* TlAlBr4 [C2/m]: LDA calculated band gap 2.38 eV
* 211 MAX phase V2AlC, C-site P, site fraction 1/8: r²SCAN density of states within about 0.4 eV of the Fermi level 0.589 states/eV per atom
* InGa3N4 [Cm]: HSE06@PBE calculated band gap 2.17 eV; vs experiment: InGa3N4 (alloy, P63mc): band gap = 2.55 eV (film, 105 nm, 295 K, optical transmission)
* K4I3Cl [Pm-3m]: PBEsol mean electronic relative permittivity 2.793, long-wavelength refractive index (mean over directions) 1.671, birefringence (extraordinary less ordinary index) 0.000
* In4AlP4Sb [Cm]: PBE bulk modulus 55 GPa
* chalcopyrite MgSiAs2, neutral Mg-on-Si antisite defect, calculated in a cell of 32 atoms: SCAN largest spin moment on one atom 0.138 μB
* (1 1 0)-oriented Mo2Cr surface [I4/mmm], 6.5 Å thick film: PBE (remark: doubtful) work function 4.66 eV
* MgCd3Te4 [R3m]: PBEsol lattice constant a 4.583 Å, lattice constant c 44.80 Å
* bcc Nb: LDA (remark: doubtful) density of states within about 0.4 eV of the Fermi level 1.397 states/eV per atom
* PbGeO2 [Pc], sheet, 2 layers: HSE06@PBE calculated band gap 2.85 eV
* LuIn2GaO6 [R3], O-site N (site 1 of 2), site fraction 1/24: PBE substitution energy 4.79 eV
* NbWS3Se [P1], neutral missing S atom (site 6 of 6), 24-atom supercell, referenced to the pure elements: r2SCAN+D3(BJ) formation energy 3.40 eV
* (11-20)-oriented NiAs-type PtBi surface [P6_3/mmc], 4.4 Å thick film: PBE work function 3.47 eV
* SnZnSe2 [R3m], two-dimensional structure, 1-layer-thick film: LDA electron effective mass 0.40 electron masses
* BaCaSb4 [Pm], neutral missing Sb atom (site 3 of 4), 24-atom supercell, referenced to the pure elements: revPBE+D3(BJ) (remark: doubtful: it includes the strain energy of another functional's geometry) formation energy 1.12 eV
* wurtzite BP [P63mc]: LDA volume 11.3 Å³ per atom; vs experiment: BP (F-43m): volume = 11.68 Å³/atom (diffraction)
* anti-CdI2-type Ag2O, Ag-site Cd, site fraction 1/18: r²SCAN density of states within about 0.4 eV of the Fermi level 0.490 states/eV per atom
* Ti2NbCN2 [Immm]: PBEsol lattice constant a 3.030 Å, lattice constant b 4.297 Å, lattice constant c 9.130 Å, density 6.388 g/cm³, mean distance to the nearest neighbour 2.130 Å, shortest distance between two atoms 2.125 Å
* RbYCdAs2 [Cmc21], (010) surface, 22.5 Å film: PBE0@PBE electron affinity 2.51 eV
* InAlSbBi [R3m], neutral In-on-Sb antisite defect, calculated in a cell of 28 atoms: PBE mean outward shift of the defect site's first shell of neighbours -0.014 Å, largest shift of a host atom 0.121 Å
* BiInBr6, neutral missing Bi atom in a sheet, +2.4% in-plane biaxial strain, 32-atom supercell: PBEsol height between the outermost atoms 3.291 Å, mean outward shift of the defect site's first shell of neighbours -0.329 Å, largest shift of a host atom 0.422 Å
* Fe2PtPd [P4/mmm], (110) surface, 3.8 Å film: PET-OMat-S (machine-learned potential) surface energy 1.96 J/m²
* SnPbSi3Ge5 [Cm]: PBEsol density of states within about 0.4 eV of the Fermi level 0.079 states/eV per atom, energy of mixing from Sn2Si3Ge5 and Pb2Si3Ge5 in the Imm2 structure 1.200 meV/atom
* (1 0 0)-oriented PdNiGe2 surface [Pmn2_1], 5.3 Å thick film: PBE density of states within about 0.2 eV of the Fermi level 0.446 states/eV per atom